DFT results

Al$_{2}$Ti (Cmmm), biaxially strained by +0.75% in the (100) plane
functional: DFT-r2SCAN
calculated bandgap energy: 0.00 eV

In2Al2P3Sb (R3m), -3% biaxial strain in the (11-20) plane, other dimensions held
functional: DFT-HSE06
calculated bandgap energy: 0.00 eV

Al$_{8}$W (I4/mmm), biaxially strained by +1% in the (001) plane
functional: rev-vdW-DF2
calculated bandgap energy: 0.00 eV

ZrPbSe$_{3}$ (Pm$\bar{3}$m)
functional: DFT-HSE06
calculated bandgap energy: 0.61 eV

Ag$_{3}$PdSr$_{4}$ (R$\bar{3}$m)
functional: DFT-r2SCAN
calculated bandgap energy: 0.00 eV

MnSr$_{2}$O$_{3}$ (C2/c), biaxially strained by +2% in the (001) plane
functional: HSEsol
remark: not the ground state
calculated bandgap energy: 2.23 eV

Al$_{5}$C$_{3}$N (P6$_{3}$mc)
functional: BEEF-vdW
calculated bandgap energy: 0.92 eV
expt.: Al5C3N (alloy, P63/mmc): band gap = 2.2 eV

Ba2PrRuO6 (I4/mmm)
functional: mBEEF
calculated bandgap energy: 0.00 eV

rhombohedral BiAlO3 (R3c), -2.4% uniaxial strain along [11-20]
functional: DFT-HSE06
calculated bandgap energy: 4.03 eV

Hf$_{5}$C$_{4}$O (R$\bar{3}$m), under uniaxial strain of -1% in the [11$\bar{2}$0] direction
functional: AM05
calculated bandgap energy: 0.00 eV

Ge2Sn3ZnO6 (P4mm), at 0.5 GPa
functional: DD-PBE0
calculated bandgap energy: 1.37 eV

SrY2S3 (Immm)
functional: DFT-PBEsol
calculated bandgap energy: 0.00 eV

HgSn$_{2}$PbSe$_{4}$ (Cmmm)
functional: DFT (LDA)
calculated bandgap energy: 0.00 eV

ScB$_{4}$As$_{5}$ (I$\bar{4}$)
functional: DFT-r2SCAN
calculated bandgap energy: 1.30 eV

MoNb$_{11}$ (Immm)
functional: DFT-r2SCAN
calculated bandgap energy: 0.00 eV

ScMgS$_{2}$ (R$\bar{3}$m)
functional: SCAN
calculated bandgap energy: 0.00 eV

LaMg$_{2}$Ca (Fm$\bar{3}$m)
functional: DFT-HSE06
calculated bandgap energy: 0.00 eV

C$_{3}$H$_{5}$AuClN (P2$_{1}$/m)
functional: DFT (LDA)
calculated bandgap energy: 3.68 eV

Cd$_{2}$Mg$_{2}$TeSe$_{3}$ (Fmm2)
functional: r²SCAN+D3(BJ)-ATM
calculated bandgap energy: 1.90 eV

CuPdPtCo (F$\bar{4}$3m)
functional: DFT-HSE06
calculated bandgap energy: 0.00 eV

Ga3Se2 (R-3m)
functional: DFT-HSE06
calculated bandgap energy: 0.00 eV

Ga$_{7}$N$_{2}$P$_{2}$Sb$_{3}$ (R3m)
functional: vdW-DF2
calculated bandgap energy: 0.00 eV

AlCu$_{2}$Rh$_{2}$Ti$_{3}$ (Pmm2), biaxially strained by +2.4% in the (001) plane
functional: DFT-PBEsol
calculated bandgap energy: 0.00 eV

ZnLiKTe$_{2}$ (I$\bar{4}$m2)
functional: EV93
calculated bandgap energy: 2.12 eV